DFT results

formula; space group; system; functional; remark; result; experiment
silver aluminum bismuth oxide (Ag2AlBiO4); P2/m, monoclinic; -; GGA-PBEsol; -; energy of formation -1.26 eV per atom; -
C2H7N3Se2; P-1, triclinic; -; LDA; doubtful; hole mass (harmonic mean over directions) 2.612 m_e; -
Sc2AlBN4; Pm, monoclinic; in the Ga2AlBN4 lattice; GGA-PBEsol; -; calculated smallest direct gap 2.390 eV; -
titanium vanadium chromium carbide (TiV2CrC4); R3m, rhombohedral; -; PBEsol+DMFT; -; "largest lasting moment of a d shell in the paramagnet 0.482 μB; largest instantaneous moment of a d shell 1.945 μB; mass enhancement of the quasiparticles 1.315"; -
intermetallic Pd3Al; Cmmm, orthorhombic; -; GGA-PBEsol; -; "density 10.04 g/cm³; mean distance to the nearest neighbour 2.683 Å; lattice constant a 5.501 Å; lattice constant b 7.114 Å; lattice constant c 2.928 Å; mean distance from the Pd site to its 12 nearest neighbours 2.735 Å"; -
intermetallic CoAgCu2; Pmm2, orthorhombic; -; SevenNet-0 (machine-learned potential); without LO-TO splitting; top optical phonon 234 cm⁻¹; -
intermetallic AuPb; P6_3/mmc, hexagonal; -; r²SCAN; -; volume 25.5 Å³ per atom; -
intermetallic YGa; Cmcm, orthorhombic; -1% [100] uniaxial strain; HSE; -; volume 24.0 Å³ per atom; unstrained YGa (Cmcm): volume = 23.79 Å³/atom (diffraction)
CoPt5Zn4; P4/mmm; +0.5% biaxial strain in the (001) plane; r²SCAN; -; net moment 0.25 μB per atom; -
O3-NaCoO2; -; +0.5% [1-100] uniaxial strain; GGA-PBEsol; doubtful; "mean electronic relative permittivity 8.211; long-wavelength refractive index (mean over directions) 2.865"; -
Cs2Sn2STe2; C2/m, monoclinic; -; GGA-PBEsol; -; energy of formation -0.66 eV per atom; -
BaSnCu2P2; P-3m1; -; WC; -; calculated band gap 0.00 eV; -
intermetallic Ta3Mo5; Imm2, orthorhombic; at 4 GPa; EAM (force field); -; volume 16.1 Å³ per atom; -
lutetium iron cobalt carbide (LuFe2CoC); P4/mmm, tetragonal; -; SevenNet-l3i5 (machine-learned potential); doubtful: the cell is unstable against strain in DFT; bulk modulus 212 GPa; -
zirconium molybdenum nitride (ZrMoN2); R-3m, rhombohedral; -; MACE-MPA-0 (machine-learned potential); -; lowest optical phonon at the zone centre (negative if imaginary) -128.4 cm⁻¹; -
zinc telluride (ZnTe); -; -; GGA-PBEsol; -; "density 5.767 g/cm³; mean distance to the nearest neighbour 2.623 Å; lattice constant a 6.057 Å; mean distance from the Zn site to its 4 nearest neighbours 2.623 Å"; density = 5.6 g/cm³ (zincblende, 300 K), a = 6.09 Å (zincblende, 300 K)
2H delafossite YCuO2; -; (0001) biaxial strain, ε = -3%; evGW0@r2SCAN; -; "onset of strong absorption (10 per μm) 4.462 eV; reflectance at 589 nm 12.30 %; refractive index at 589 nm 2.080; extinction coefficient at 589 nm 0.000; refractive index at 193 nm 1.825; extinction coefficient at 193 nm 0.699"; -
intermetallic Fr3RbCu4; Pmmm, orthorhombic; (001) biaxial strain, ε = +1%; vdW-DF2; -; volume 45.8 Å³ per atom; -
tin copper zinc oxide (SnCu2Zn3O6); P31m, trigonal; -; r²SCAN; -; "density 5.959 g/cm³; mean distance to the nearest neighbour 1.956 Å; lattice constant a 5.616 Å; lattice constant c 5.489 Å; mean distance from the Sn site to its 4 nearest neighbours 1.989 Å"; -
Y6AsBi3Sb2; C2; +3% uniaxial strain along [100]; r²SCAN; -; "density of states within about 0.4 eV of the Fermi level 0.129 states/eV per atom; energy relative to the unstrained cell 6.909 meV/atom; uniaxial stress, positive in tension 2.535 GPa"; -
tin telluride (SnTe3); P4/mmm, tetragonal; -; HSE12s; -; calculated band gap 0.00 eV; -
intermetallic BaAu2Al2; P4/nmm, tetragonal; -; r²SCAN; -; "lattice constant a 4.617 Å; lattice constant c 10.63 Å; density 8.572 g/cm³; mean distance to the nearest neighbour 2.822 Å; shortest distance from Au to its first shell of neighbours 2.636 Å; longest distance from Au to its first shell of neighbours 2.721 Å"; -
zinc indium selenide (ZnIn2Se4); P-42m, tetragonal; -; PET-OMat-S (machine-learned potential); -; volume 28.4 Å³ per atom; ZnIn2Se4 (I-4): volume = 26.60 Å³/atom (diffraction)
PbB2SnO6; R-3, rhombohedral; -; r²SCAN; -; "shear modulus (Hill average) 50.67 GPa; Young's modulus (Hill average) 133.5 GPa; elastic constant C11 260.1 GPa; elastic constant C12 95.33 GPa; elastic constant C13 89.62 GPa"; -
hcp Al; -; -1.6% [0001] uniaxial strain; r²SCAN; doubtful: the k-mesh, or the interpolation on it, may be too coarse; "energy relative to the unstrained cell 2.825 meV/atom; uniaxial stress, positive in tension -3.391 GPa"; -
intermetallic Ta7W; Cmmm, orthorhombic; -; EAM (force field); -; volume 17.7 Å³ per atom; -
Zr3GeO8; I-42m, tetragonal; +0.8% [001] uniaxial strain; r²SCAN; -; volume 11.1 Å³ per atom; unstrained Zr3GeO8 (I-42m): volume = 10.91 Å³/atom (diffraction)
vanadium manganese gallium carbide (VMnGaC); P-3m1, trigonal; -; GGA-PBEsol; -; "lattice constant a 2.885 Å; lattice constant c 12.50 Å; density 6.917 g/cm³; mean distance to the nearest neighbour 2.137 Å"; -
manganese iron germanide (MnFe2Ge3); Cmmm, orthorhombic; -; BEEF-vdW; -; net moment 0.82 μB per atom; -
potassium lithium zinc telluride (KLiZnTe2); I-4m2, tetragonal; -; GGA-PBEsol; -; "shear modulus (Hill average) 11.19 GPa; Young's modulus (Hill average) 28.99 GPa; elastic constant C11 56.65 GPa; elastic constant C12 6.69 GPa; elastic constant C13 11.79 GPa"; -
Sr2MnF6; Cmce; -; GGA-PBEsol; doubtful; calculated band gap 1.96 eV; -
intermetallic V5W2Cr; I4/mmm, tetragonal; -; r2SCAN+rVV10; -; density of states within about 0.2 eV of the Fermi level 1.097 states/eV per atom; -